* B1 LiCl: rev-vdW-DF2 lattice constant a 5.100 Å; vs experiment: a = 5.132 Å (rock salt, X-ray diffraction)
* CrBaO₄ (space group Pnma): r²SCAN lattice constant a 9.149 Å, b 5.535 Å, lattice parameter c 7.360 Å; vs experiment: a = 9.103, b = 5.526, c = 7.337 Å (diffraction, on the paper's own axes)
* AlN: vdW-DF-cx lattice constant a 3.120 Å, lattice parameter c 4.998 Å; vs experiment: a = 3.11, c = 4.979 Å (hexagonal)
* Pb₂Pd (space group I4/mcm): rVV10 lattice constant a 7.081 Å, lattice parameter c 5.992 Å; vs experiment: a = 6.849, c = 5.833 Å (CuAl2 type, X-ray diffraction)
* defect chalcopyrite Ga₂ZnS₄: vdW-DF3-opt2 lattice constant a 5.284 Å, lattice parameter c 10.392 Å; vs experiment: a = 5.274, c = 10.44 Å (defect chalcopyrite, 298 K, structure uncertain)
* defect chalcopyrite Ga₂ZnSe₄: HSE lattice constant a 5.596 Å, lattice parameter c 10.955 Å; vs experiment: a = 5.496, c = 10.99 Å (defect chalcopyrite, 298 K, structure assignment uncertain)
* LiOH (space group P4/nmm): BLYP lattice constant a 3.584 Å, lattice parameter c 4.992 Å; vs experiment: a = 3.553, c = 4.348 Å
* FeLa₄Sb₂Se₁₀ (space group Pbcm): HSEsol lattice constant a 15.466 Å, b 7.838 Å, lattice parameter c 13.811 Å; vs experiment: a = 15.596, b = 7.869, c = 13.96 Å (293 K, diffraction, on the paper's own axes)